When MoWS4 (space group P-6m2) (+1% biaxial strain in the (0001) plane) is calculated with PET-OMat-S+D3(BJ) (machine-learned potential) (remark: without LO-TO splitting), the highest Γ-point phonon frequency is 457 cm^-1. We ran non-SCC DFTB (tight binding) on SiO2 (space group P6_422) ((0001) in-plane biaxial strain of +3%) and found that its frequency of the lowest Γ-point optical mode (negative values denote imaginary frequencies) is 44.94 cm^-1. We ran PBE on ScGa2AlO6 (space group R3) and found that its atomic volume is 10 Å³ per atom. When WN (space group P6_3mc) is calculated with PBEsol, the B_0 is 322 GPa. In experiments on WN (P-6m2), the bulk modulus is 383 GPa. We ran PBE on MnWF6 (space group R-3) ((0001) in-plane biaxial strain of -0.8%) and found that its N(E) within ~0.2 eV of E_F is 0.825 states/eV per atom, its spin polarisation near the Fermi level is -100 % and its maximum spin magnetic moment on a single atom is 4.517 μB. When Co3Ni4Cu (space group P4mm) (-2% uniaxial strain along [100]) is calculated with PBE, the N(E) within ~0.2 eV of E_F is 1.211 states/eV per atom, the spin polarisation near the Fermi level is -72.44 %, the maximum spin magnetic moment on a single atom is 1.731 μB, the strain energy is 3.643 meV per atom and the uniaxial stress σ (positive in tension) is -5.580 GPa. When Mn7CuPt2O12 (space group C2) is calculated with r2SCAN, the net magnetic moment μ is 0.3 μ_B/atom. We ran PBEsol on Pt3Zn3Sn2 (space group Pmm2) (-2.4% uniaxial strain along [100]) (remark: doubtful) and found that its lattice parameter c is 5.951 Å and its d_max from Sn to its first coordination shell is 3.403 Å. When NiAl2 (space group P-3m1) ((0001) plane strained biaxially by +1.5%, remaining dimensions unchanged) is calculated with r2SCAN, the frequency of the lowest Γ-point optical mode (negative values denote imaginary frequencies) is 171.6 cm^-1. We ran PBE on W2MoO9 (space group P-3m1) (-0.8% uniaxial strain along [0001]) (remark: doubtful: the gap is so narrow that the bands may be inverted) and found that its harmonic average of the effective mass of holes over crystal directions is 1.691 m0. We ran HSE06@PBE on GaB2Al3As6 (space group P31m) and found that its calculated lowest direct bandgap is 1.282 eV. We ran PBEsol on Sn6SSe2Te3 (space group C2/m) ((001) plane strained biaxially by +2%, remaining dimensions unchanged) and found that its strain energy is 7.863 meV per atom and its mean in-plane normal stress in the tension-positive convention is 2.179 GPa. When BaSrTi2O6 (space group Fm-3m) is calculated with B3LYP, the calculated electronic band gap is 3.6 eV. In experiments on Ba0.5Sr0.5TiO3 (alloy, Pm-3m), the optical gap is 3.2 eV (film, spin-coated at 8000 rpm on Si, annealed at 850 C, Tauc plot from reflectance). When In4GaYN6 (space group Cm) is calculated with r2SCAN (remark: doubtful), the harmonic average of the effective mass of holes over crystal directions is 1.841 m0. We ran PBEsol on KNaF2 (space group R-3m) (+2.25% shear strain between [11-20] and [0001]) and found that its strain energy is 0.684 meV per atom and its τ_shear is 0.626 GPa. When Ta2NbWO8 (space group C2/m) is calculated with PET-OMat-S (machine-learned potential), the B_0 is 198 GPa.